Task: estimate the r²SCANh result for NaBO2 (space group R-3c).
Answer: formation energy -2.45 eV per atom
Experiment gives it a formation enthalpy of -977 kJ/mol (298 K).

Task: estimate the B3LYP result for spinel LiTi2O4.
Answer: magnetic moment 0.14 μB per atom

Task: estimate the hybrid DFT (HSE06) result for As1 Br1 Hg3 S4 (space group P63mc).
Answer: calculated least direct gap 2.71 eV

Q: What does LAK give for ferroelectric LiTaO3 (space group R3c)?
A: The volume is 10.7 Å³ per atom.
Experiment gives it a volume of 10.57 Å³/atom (293 K, diffraction).

Q: What does DFT (r2SCAN) give for Ba2 Gd1 In1 Te5 (space group Cmc21)?
A: The formation energy is -1.57 eV per atom.

Task: estimate the PBE+D3 result for Y2Fe14B (space group P42/mnm).
Answer: volume 12.9 Å³ per atom
When it is measured, the volume is 13.54 Å³/atom (diffraction).

Q: What does PET-OMAD, Reuss's bound at 300 K, on a structure that the potential relaxed and DFT didn't give for γ-Sn3N4?
A: The bulk modulus is 167 GPa.
Experimentally, it has a bulk modulus of 158 GPa (powder, high-pressure X-ray diffraction in argon).

Task: estimate the MACE-MPA-0 (a learned potential that was trained on PBE), at its own relaxed structure and not DFT's result for Hg2SO4 (space group P2/c).
Answer: formation energy -0.89 eV per atom
Experimentally, it has a formation enthalpy of -741.99 kJ/mol, or -1.0986 eV/atom (298 K).

Q: What does r²SCANh give for delafossite CuFeO2 (space group R-3m) (remark: without LO-TO splitting)?
A: The highest zone-center phonon is 698 cm⁻¹.
Experimentally, it has a highest zone-centre phonon of 692.3 cm⁻¹ (rhombohedral delafossite, single crystal, Raman spectroscopy).

Q: What does BLYP give for Ba3 Cr2 O8 (space group R-3m)?
A: The magnetic moment is 0.15 μB per atom.

Task: estimate the BLYP result for I2 O6 Pd1 (space group Pbca) (remark: it relaxed far from the starting structure).
Answer: lattice constant a 6.736 Å, lattice constant b 7.044 Å and lattice constant c 14.698 Å
In the lab, it shows a = 5.839, b = 6.037, c = 15.071 Å (293 K, diffraction, on the paper's own axes).

Q: What does PBE+D3 give for La1 Ni1 O2 (space group P4/mmm)?
A: The formation energy is -2.21 eV per atom.

Q: What does SCAN give for Ba3 Cl1 In1 S4 (space group I4/mcm)?
A: The volume is 28.3 Å³ per atom.
Experimentally, it has a volume of 27.93 Å³/atom (296 K, diffraction).

Task: estimate the DFT-PBEsol result for FeB-type YNi.
Answer: volume 19.3 Å³ per atom
Measurements on it find a volume of 20.34 Å³/atom (diffraction).

Q: What does revTPSS give for Ba2YInSe5 (space group Cmc21)?
A: The lattice constant a is 4.286 Å, the lattice constant b is 18.839 Å and the lattice constant c is 13.327 Å.
In experiments on it, a = 4.252, b = 18.74, c = 13.271 Å (153 K, diffraction, on the paper's own axes).

Task: estimate the r²SCAN+U with independent particles and HSE06's gap, at long wavelengths result for ilmenite NiTiO3 (space group R-3) (on the r2SCAN+U structure).
Answer: refractive index 2.24 and birefringence 0.124

Task: estimate the DFT (r2SCAN) result for 2H-SnS2 (space group P-3m1).
Answer: formation energy -0.49 eV per atom
As measured, SnS2 (P-3m1) has a formation enthalpy of -40 kcal/mol (298 K).

Task: estimate the RPBE result for chalcopyrite CuGaS2.
Answer: lattice constant a 5.438 Å and lattice constant c 10.749 Å
In experiments on it, a = 5.348, c = 10.483 Å (chalcopyrite).

Task: estimate the B3LYP result for Nb2 O15 Pb2 Se4 (space group C2/c) (r²SCAN-relaxed geometry).
Answer: calculated least direct gap 4.28 eV

Q: What does PBE0 give for Cu1 Gd2 O4 (space group I4/mmm)?
A: The calculated band gap is 3.23 eV.
In experiments on Cu1 Gd2 O4 (I4/mmm), the band gap is 1.41 eV (powder, diffuse reflectance).

Q: What does PBE0 give for F1 Hg1 (space group I4/mmm)?
A: The volume is 19.8 Å³ per atom.
When F1 Hg1 (I4/mmm) is measured, the volume is 18.25 Å³/atom (diffraction).

Task: estimate the optB86b-vdW result for B2 Fe2 O5 (space group P-1) (remark: in its own antiferromagnetic order).
Answer: magnetic moment 0.00 μB per atom

Task: estimate the revPBE result for Al1 I3 (space group P21/c) (remark: it relaxed far from the starting structure).
Answer: lattice constant a 11.375 Å, lattice constant b 8.777 Å, lattice constant c 14.988 Å and cell angle β 110.73 degrees

Q: What does rVV10 give for InCl3 (space group C2/m)?
A: The calculated band gap is 2.96 eV.